Formula & Symmetry & Case & experiment & Method & Remark & Result \\
\hline
rock-salt LaP & Fm-3m & - & volume 27.18 Å³/atom (diffraction) & PBEsol & - & mean atomic volume 26.6 Å^3/atom \\
KAsSiO & R3m & - & - & MACE-MPA-0 (machine-learned potential) & doubtful: it relaxed to a cell whose proportions differ from the given one's by over 8% & lowest q = 0 optical phonon frequency ν$_{opt}$ (minus sign if imaginary) -57.93 1/cm \\
BeCdSi2P4 & I-4 & - & - & PBE & without LO-TO splitting & highest-frequency Γ mode without LO–TO splitting 510 1/cm \\
WHfSe$_2$Te$_2$ & P$\bar{6}$m2 & uniaxial strain ∥ [11$\bar{2}$0]: +1% & - & r2SCAN+D3(BJ) & - & lattice constant c 13.69 Å; crystal density 8.614 g/cm3; average nearest-neighbor distance ⟨d$_{NN}$⟩ 2.704 Å; shortest Se–neighbor distance in the first coordination shell 2.583 Å; maximum distance from Se to its first-shell neighbors 2.596 Å; strain averaged over the two transverse directions -0.283 % \\
GaAlO$_3$ & Cm & - & - & PBEsol & - & lattice parameter along the a axis 12.07 Å; lattice constant b 2.981 Å; lattice constant c 5.720 Å; crystal density 4.811 g/cm3; average nearest-neighbor distance ⟨d$_{NN}$⟩ 1.826 Å; conventional unit-cell parameter β 103.8 deg \\
zirconia & Pca2$_1$ & +1.6% uniaxial deformation along [001], cell otherwise fixed & - & r2SCAN+rVV10 & doubtful & average electron effective mass 1.89 m_e \\
CsLuMn$_2$O$_6$ & P$\bar{6}$m2 & - & - & SCAN & - & net spin moment 0.60 μB per atom \\
Mg2ZnO3 & P-3m1 & +2% biaxial strain in the (0001) plane & - & LDA & - & mean atomic volume 9.4 Å^3/atom \\
PtNiSi$_2$ & Pmc2$_1$ & - & - & PBE & - & calculated bandgap 0.00 eV \\
SrCaTi$_2$O$_6$ & P4mm & - & - & r2SCAN & - & E$_{form}$ -3.46 eV atom⁻¹ \\
Mg$_3$Ag & P6$_3$/mmc & - & - & PET-MAD-S 1.6 (machine-learned potential) & - & E$_{form}$ -0.10 eV atom⁻¹ \\
Ca3BiCl3 & Pm-3m & - & - & r2SCAN & - & average electron effective mass 0.47 m_e \\
CdHgZn$_2$Te$_4$ & Cm & +3% uniaxial deformation along [010], cell otherwise fixed & - & Stillinger-Weber (force field) & - & energy relative to the unstrained structure 6.706 meV atom⁻¹; tension-positive uniaxial stress 2.280 GPa \\
cadmium tin phosphide & P3m1 & uniaxial strain ∥ [11$\bar{2}$0]: +0.5% & unstrained CdSnP2 (chalcopyrite, I-42d): density 4.85 g/cm³ (298 K, X-ray) & PBEsol & - & lattice parameter along the a axis 4.147 Å; lattice constant c 6.791 Å; crystal density 4.794 g/cm3; average nearest-neighbor distance ⟨d$_{NN}$⟩ 2.502 Å; shortest Cd–neighbor distance in the first coordination shell 2.485 Å; maximum distance from Cd to its first-shell neighbors 2.633 Å \\
CaZn$_5$O$_6$ & P31m & - & - & HSE06@PBE & - & calculated min. direct gap 2.868 eV \\
Sn$_2$O & I4$_1$/amd & - & - & PBEsol & - & mean atomic volume 19.2 Å^3/atom \\
WCrGe$_2$Si$_2$ & Amm2 & under biaxial strain of +3% in the (001) plane & - & r2SCAN+SOC & - & mean atomic volume 14.2 Å^3/atom \\
Cu$_2$GaAlO$_4$ & C2/m & - & - & MACE-MPA-0 (machine-learned potential) & - & bulk modulus B$_0$ 148 GPa \\
fluorite-type CoSi2 & Fm-3m & -3% uniaxial strain along [110] & - & GFN1-xTB (tight binding) & - & lowest q = 0 optical phonon frequency ν$_{opt}$ (minus sign if imaginary) 297.7 1/cm \\
BaSrSnTiO$_6$ & Pmmm & +1.5% uniaxial deformation along [001], cell otherwise fixed & - & PBEsol & - & average electron effective mass 0.39 m_e \\
chalcopyrite MgSnAs$_2$ & I$\bar{4}$2d & - & - & PBE & - & mean atomic volume 28.6 Å^3/atom \\
Ru$_4$RhCo$_3$ & Pmm2 & under biaxial strain of -1% in the (001) plane & - & SevenNet-l3i5 (machine-learned potential) & - & mean atomic volume 12.9 Å^3/atom \\
PtNiGeSi & P2$_1$/m & uniaxial strain ∥ [010]: +3% & - & revTPSS & - & mean density of states in a window of roughly ±0.2 eV centred on E$_F$ 0.377 states/eV per atom \\
PbGe$_3$ & P3m1 & - & - & PBEsol & - & mean density of states in a window of roughly ±0.2 eV centred on E$_F$ 0.162 states/eV per atom \\
Sr2RuZrO6 & P4/mmm & at 8 GPa & - & PBE & - & mean density of states in a window of roughly ±0.2 eV centred on E$_F$ 0.285 states/eV per atom \\
Li$_4$TaBiNb$_2$O$_{12}$ & R3 & +3% uniaxial deformation along [0001], cell otherwise fixed & - & SevenNet-l3i5 (machine-learned potential) & - & energy relative to the unstrained structure 6.158 meV atom⁻¹; tension-positive uniaxial stress 5.721 GPa \\
lutetium tantalate & Immm & - & - & MACE-MPA-0+D3(BJ) (machine-learned potential) & - & Voigt–Reuss–Hill shear modulus 82.65 GPa; VRH Young's modulus 216.8 GPa; ω$_{max}$(Γ) of the simulation cell 821.2 1/cm; configurational energy (Cmmm ordering taken as zero) -14.87 meV atom⁻¹; ν$_{VRH}$ 0.312; longitudinal wave speed c$_L$ in a polycrystal 5.766 km s⁻¹ \\
Ba$_2$ZrTiO$_6$ & Fm$\bar{3}$m & under 5 GPa & - & r2SCAN & - & average electron effective mass 0.64 m_e \\
NbSSe & P6$_3$mc & - & - & PBE+D3(BJ) & - & mean density of states in a window of roughly ±0.2 eV centred on E$_F$ 0.905 states/eV per atom; Voigt–Reuss–Hill shear modulus 22.81 GPa; VRH Young's modulus 59.86 GPa; second-order elastic constant C$_{11}$ 163.6 GPa; second-order elastic constant C$_{12}$ 55.30 GPa; second-order elastic constant C$_{13}$ 10.21 GPa \\
wurtzite beryllium sulfide & P6$_3$mc & - & BeS (F-43m): band gap 5.5 eV & HSE06@PBE & - & calculated bandgap 4.60 eV \\
In$_2$NAs & R3m & under biaxial strain of +1.6% in the (0001) plane & - & PBE & - & strain along the (0001) plane normal -0.982 % \\
γ′-Fe$_4$C & - & uniaxial strain ∥ [110]: +0.8% & - & PBE & - & net spin moment 1.63 μB per atom \\